Within LMBJ, Ga2SeS [Cm, monoclinic] is found to have a calculated smallest direct gap of 2.803 eV.
Within r²SCAN, bcc columbium (applied [110]–[001] shear of +3.6%) is found to have a D(E) averaged from about 0.2 eV below to about 0.2 eV above EF of 1.481 states/eV per atom and a Fermi velocity averaged over the Fermi surface of 5.725 10⁵ m/s.
Mn6GaGe [P4/mmm] (+2% biaxial strain in the (100) plane) was studied in HSE06 (remark: doubtful), where its volume equals 16.7 Å3/atom.
Mn3Si [Pm-3n] was studied in MS-B86bl, where its D(E) averaged from about 0.2 eV below to about 0.2 eV above EF equals 1.241 states/eV per atom, its spin polarization near the Fermi level equals 42.04 % and its maximum atom-resolved spin moment equals 0.713 Bohr magnetons. In the lab, Mn3Si (Fm-3m) shows an ordered moment of 1.72 μB (single crystal, for Mn, single-crystal neutron diffraction).
MnGa2BiO8 [Cmmm, orthorhombic] was studied in r2SCAN+rVV10, where its net magnetization equals 0.17 μB per atom.
Within PBEsol, MgGaAlSe2TeS [P1] (P1 order with 67% unlike pairs) is found to have a formation energy of -0.79 eV/atom.
sodium aluminum dioxide (NaAlO2) [P63/mmc, hexagonal] was studied in PBEsol, where its conduction-band effective mass equals 0.35 mₑ.
PdSi4 [Ccce, orthorhombic] was studied in r²SCAN, where its volume equals 15.3 Å3/atom.